crystal	space group	system	method	remark	result	measured
SnCu<sub>3</sub>	P6<sub>3</sub>/mmc	Ge dopant on a Sn site, 1 in 6	GGA-PBEsol	-	substitutional energy 0.10 eV	-
Y2NiAs2	P63/mmc	(11-20) surface, 8.1 Å film	r²SCAN+rVV10	-	E<sub>vac</sub> − E<sub>CBM</sub> 3.59 eV	-
PbMgSe<sub>2</sub>	R3m	-	HSE06	-	unit-cell parameter a 4.033 Å; lattice parameter c 21.20 Å; density 6.498 g/cm³; average nearest-neighbor distance 2.836 Å; minimum atomic pair distance r<sub>min</sub> 2.731 Å	-
Ga<sub>7</sub>Fe<sub>5</sub>Sc	Imm2	neutral antisite Fe on the Ga sublattice (next to 4 Fe, 9 Ga and 1 Sc), 26-atom cell, from the pure elements	GGA-PBEsol	doubtful: it relaxed to a cell whose proportions differ from the given one's by over 8%	energy of formation 0.74 eV	-
Nb<sub>3</sub>HfC<sub>4</sub>	Cmmm	Ta dopant on a Nb site (site 1 of 2), 1 in 12	LDA	doubtful: it includes the strain energy of another functional's geometry	substitutional energy -0.20 eV	-
AlMn	P4/mmm	Sc dopant on a Mn site, 1 in 16	r²SCAN	doubtful: it includes the strain energy of another functional's geometry	substitutional energy 0.69 eV	-
Cu2SiS3	Cmc21	(100) surface, 5.4 Å film	LDA	-	calculated E<sub>gap</sub> 1.54 eV	bulk Cu2SiS3 (Cc): band gap = 2.56 eV (powder)
Ti2NbSi6	C222	neutral Si vacancy (14-fold site), 36-atom cell, from the pure elements	r²SCAN	-	energy of formation 2.81 eV	-
CaBa<sub>5</sub>	Amm2	neutral Ca-site vacancy, 36-atom cell, Ca-rich	HSE06	doubtful: it includes the strain energy of another functional's geometry	energy of formation 0.95 eV	-
Sr2MgS3	P-3m1	(10-10) surface, 3.5 Å film	HSE06	-	average nearest-neighbor distance 2.660 Å; film thickness t from the outermost nuclear positions 2.821 Å; minimum atomic pair distance r<sub>min</sub> 2.610 Å	-
AlB6N7	C2	neutral H interstitial, 56-atom cell, from the pure elements	r²SCAN	doubtful: the cell isn't fully relaxed	energy of formation 4.20 eV	-
HfCs<sub>2</sub>F<sub>4</sub>Cl<sub>2</sub>	C2/m	S dopant on a Cl site, 1 in 8	r²SCAN	-	total spin magnetic moment of the cell 1 μ_B; max. atomic spin moment m<sub>s</sub> 0.714 μ_B	-
HgCu<sub>2</sub>SiSSe<sub>3</sub>	Cm	-	GGA-PBEsol	-	shear modulus (VRH average) 26.15 GPa; VRH-averaged elastic modulus E 69.99 GPa; Voigt-Reuss-Hill Poisson ratio ν<sub>VRH</sub> 0.339; polycrystalline longitudinal elastic wave velocity v<sub>l</sub> 4.182 km s⁻¹; aggregate shear-wave velocity V<sub>S</sub> 2.066 km s⁻¹; θ<sub>D</sub> from elastic constants 249.6 K	-
SnPt3S8	P2/m	sheet, 1 layer	r²SCAN	-	calculated lowest direct band-gap energy E<sub>dir</sub> 1.875 eV	-
MnNa<sub>2</sub>SiO<sub>4</sub>	Pc	Li dopant on a Na site (site 1 of 2), 1 in 8	HISS	-	calculated largest gap near E<sub>F</sub> 4.597 eV; calculated E<sub>gap</sub> (HOMO-LUMO) 4.597 eV; total spin magnetic moment of the cell 20 μ_B; max. atomic spin moment m<sub>s</sub> 4.289 μ_B	-
ScHf2N3	P-3m1	(11-20) surface, 9.5 Å film	PET-OMAD-S (machine-learned potential)	-	surface energy 2.94 J m-2	-
Cu<sub>2</sub>PuSi<sub>2</sub>	I4/mmm	-	PBEsol+SOC	not the ground state	net magnetic moment μ 0.92 μ_B/atom	-
ordered Sn<sub>0.2</sub>Ge<sub>0.8</sub>Se<sub>0.6</sub>Te<sub>0.4</sub>	Cm	neutral Se-site vacancy (site 1 of 3), 30-atom cell, from the pure elements	HSE06	doubtful: it includes the strain energy of another functional's geometry	energy of formation 2.20 eV	-
Al<sub>6</sub>Au<sub>3</sub>Sr<sub>2</sub>	P31m	Ca dopant on a Sr site, 1 in 6	r²SCAN+rVV10	doubtful: it includes the strain energy of another functional's geometry	substitutional energy -0.06 eV	-
Nb<sub>2</sub>ScB<sub>6</sub>	P6/mmm	(10-10) slab, 9.3 Å film	HSE06	-	calculated E<sub>gap</sub> 0.00 eV	-
Ba<sub>3</sub>SiO<sub>5</sub>	P-43m	Bi dopant on a Si site, 1 in 4	r²SCAN+D4	-	substitutional energy 8.22 eV	-
Fe<sub>6</sub>ZrP<sub>4</sub>	P-6m2	neutral Fe-site vacancy (4-fold site), 33-atom cell	GGA-PBEsol	-	electronic density of states near the Fermi level (within about 0.4 eV) 0.793 states/eV per atom	-
Bi<sub>2</sub>Ni<sub>3</sub>Se<sub>2</sub>	I2<sub>1</sub>3	P dopant on a Se site, 1 in 8	GGA-PBEsol	-	substitutional energy 0.24 eV	-
Sn<sub>2</sub>Mn<sub>3</sub>S<sub>2</sub>	R-3m	neutral Mn-site vacancy, 28-atom cell, from the pure elements	MACE-MPA-0 (machine-learned potential)	-	energy of formation 0.73 eV	-